Bulk modulus: theory against experiment

low cristobalite (SiO2)
- lab: 11.5 GPa (α-cristobalite (cristobalite I))
- lab: 16.4 GPa (Hill average of Brillouin-scattering elastic constants)
- calculated, DFT-PBEsol: 14.09 GPa
- calculated, PET-OMAD-S (machine-learned potential): 11.36 GPa

gamma-InSe
- lab: 35 GPa (3-layer polytype, ultrasonic measurement)
- lab: 24 GPa (γ, single crystal, single-crystal XRD)
- lab: 34.6 GPa (the Reuss average, a lower bound, from the elastic constants)
- calculated, DFT (LDA): 29.44 GPa
- calculated, DFT-r2SCAN: 19 GPa
- calculated, SevenNet-0+D3(BJ) (machine-learned potential): 23.66 GPa

C16 Zr2Ni (I4/mcm)
- lab: 119 GPa (CuAl2 type (C16), extrapolated to 0 K)
- calculated, DFT-PBE: 120 GPa
- calculated, DFT-PBEsol: 130 GPa
- calculated, DFT-r2SCAN: 123 GPa

Hg2P2Se6 (C2/c)
- lab: 29.7 GPa (synchrotron powder XRD in a diamond anvil cell at room temperature)
- calculated, r2SCAN+rVV10: 25.7 GPa

half-Heusler ZrCoSb
- lab: 135 GPa
- calculated, DFT-PBE: 136 GPa
- calculated, DFT (LDA): 160 GPa
- calculated, DFT-PBEsol: 150 GPa

3R-CuCrO2
- lab: 156.7 GPa (powder, high-pressure X-ray diffraction)
- lab: 156 GPa (3-layer polytype, powder, synchrotron XRD in diamond anvil cell)
- calculated, DFT-PBE: 150 GPa
- calculated, DFT-r2SCAN: 173 GPa
- calculated, PBE0: 173 GPa

NiAs-type FeN (P63/mmc)
- lab: 198 GPa (synchrotron powder XRD in a diamond anvil cell)
- lab: 185 GPa (single crystal, single-crystal synchrotron XRD in a diamond anvil cell)
- calculated, DFT-r2SCAN: 83.8 GPa

1T-VCl2
- lab: 22.5 GPa
- calculated, r2SCAN+U+rVV10: 25.3 GPa

wurtzite ZnS (P63mc)
- lab: 76.4 GPa (single crystal)
- lab: 76 GPa (single crystal)
- calculated, DFT-HSE06: 74.7 GPa
- calculated, DFT-r2SCAN: 78 GPa
- calculated, DFT-PBE: 69.2 GPa

Am (P63/mmc)
- lab: 30 GPa
- calculated, DFT-r2SCAN: 22.7 GPa

ErH3 (Fm-3m)
- lab: 81 GPa (fcc metal sublattice, high-pressure phase, extrapolated to zero pressure, pressure derivative fixed at 4, equation of state fit)
- calculated, DFT-r2SCAN: 107 GPa

α-NaN3
- lab: 17.56 GPa (equation of state)
- calculated, r2SCAN+rVV10: 30 GPa
- calculated, DFT-HSE06: 24 GPa
- calculated, DFT-r2SCAN: 26 GPa